crystal; space group; system; expt.; functional; result
fluorite cadmium(II) fluoride; Fm-3m, #225; +1.6% isotropic strain within the (001) plane; -; AM05; "energy relative to the unstrained cell 4.376 meV/atom; mean in-plane stress, positive in tension 2.927 GPa"
rock-salt SrS; Fm-3m; -; volume 27.27 Å³/atom (diffraction); DFT (r2SCAN); volume 28 Å³/atom
OsSe2; Pa-3; -; a = 5.933 Å (pyrite); DFT (PBEsol); "density 11.02 g/cm³; mean distance to the nearest neighbour 2.469 Å; lattice constant a 5.943 Å; mean distance from the Os site to its 6 nearest neighbours 2.469 Å"
TiTa2Ru3; P4/mmm; -; -; PET-OMAD-S (machine-learned potential); "elastic constant C44 87.93 GPa; Poisson's ratio (Hill average) 0.362; longitudinal speed of sound in a polycrystal 5.065 km/s; transverse speed of sound in a polycrystal 2.356 km/s; elastic Debye temperature 320.3 K"